a (11-20)-oriented CdSe5Zn4 surface (space group R3m) (thickness t = 8.1 Å) was studied in LDA (remark: doubtful: it includes the strain energy of another functional's geometry), where its surface energy equals 0.47 J/m².
The neutral carbon vacancy (next to 3 Si and 1 Ta) in C2SiTa (space group R3m) (28-atom supercell, referenced to the pure elements) was studied in PBEsol, where its formation energy equals 1.43 eV.
Within PET-OMat-S (machine-learned potential), a (11-20)-oriented AgCo surface (space group P-6m2) (thickness t = 4.0 Å) is found to have a surface energy of 1.16 J/m².
a (0 1 0)-oriented MgSb2 surface (space group P21/m) (thickness t = 8.1 Å) was studied in PBEsol, where its calculated band gap equals 0.00 eV.
Within PBEsol, Cl2CsLi (space group P4/nmm) is found to have a volume of 27.5 Å³ per atom.
The (100) surface of TiMo2RuN2 (space group Imm2) (8.3 Å film) was studied in r²SCAN+rVV10, where its work function equals 4.05 eV.
A sheet of As4S3Se3 was studied in HSE06@PBE (remark: doubtful), where its ionization potential equals 5.63 eV.
A (11-20) film of AlBN2 (about 8 Å thick ({110} on the underlying cubic axes), with Sb for the outermost Al) was studied in PBEsol0, where its calculated band gap equals 4.45 eV.
The (110) surface of cubic BAs (space group F-43m) (8.5 Å film) was studied in PBE, where its electron affinity equals 4.66 eV.
Mo2SSeTe6W2 (space group Cm) was studied in optB88-vdW (remark: doubtful: the gap is so narrow that the bands may be inverted), where its mean electron effective mass equals 0.70 electron masses.
N3TaW2 (space group Amm2) (-1.5% (100) biaxial strain ({0001} of the parent hexagonal lattice)) was studied in PBEsol, where its density of states within about 0.4 eV of the Fermi level equals 0.418 states/eV per atom.
Se8TaV (space group P422) was studied in PBE, where its volume equals 22.5 Å³ per atom.
a (1 0 0)-oriented monoclinic AlGaO3 surface (thickness t = 17.5 Å) was studied in PBEsol, where its mean distance to the nearest neighbour equals 1.847 Å, its distance between the film's outermost nuclei equals 15.71 Å and its shortest distance between two atoms equals 1.811 Å.
Within PET-OMat-S (machine-learned potential), a (0 0 1)-oriented BIn2 surface (space group Pnnm) (thickness t = 7.6 Å) is found to have a surface energy of 0.57 J/m².
Within PBEsol, Ga2InSb3 (space group P3m1) is found to have a lattice constant a of 4.424 Å and a lattice constant c of 10.84 Å.
Al2CoCu (space group Pmn21) was studied in EAM (force field) (remark: doubtful: it relaxed to a cell whose proportions differ from the given one's by over 8%), where its volume equals 14.0 Å³ per atom.
a (0 0 1)-oriented Mg2O3Zn surface (space group Immm) (thickness t = 13.6 Å) was studied in r2SCAN (remark: doubtful: it includes the strain energy of another functional's geometry), where its surface energy equals 2.30 J/m².
ScInAlGaN4 (space group P2/m) was studied in r2SCAN (remark: doubtful: it includes the strain energy of another functional's geometry), where its energy of mixing from ScInAl2N4 and ScInGa2N4 in the P2/m structure equals 11.47 meV/atom.
a (1 1 0)-oriented HfSi4Ti surface (space group F222) (thickness t = 4.2 Å) was studied in PBE (remark: doubtful: it includes the strain energy of another functional's geometry), where its surface energy equals 1.85 J/m².
Within PBEsol, AsPTa2 (space group Imm2) (remark: doubtful: it includes the strain energy of another functional's geometry) is found to have a formation energy of -0.79 eV per atom.
a (11-20)-oriented MgSe2Zn surface (space group R3m) (thickness t = 10.2 Å) was studied in HSE06, where its electron affinity equals 3.30 eV.
rock-salt columbium carbide was studied in PBEsol, where its volume equals 11.0 Å³ per atom. Measurements on it find a volume of 11.16 Å³/atom (diffraction).
a (0001)-oriented metallic silver surface (space group R-3m) (thickness t = 4.7 Å) was studied in PET-OMAD-S (machine-learned potential), where its surface energy equals 0.97 J/m². Measurements on Ag (Fm-3m) find a mean surface energy of 1.14 J/m².
a (0 1 0)-oriented AlAsNi2 surface (space group Pmc21) (thickness t = 17.0 Å) was studied in optB88-vdW, where its density of states within about 0.2 eV of the Fermi level equals 0.479 states/eV per atom.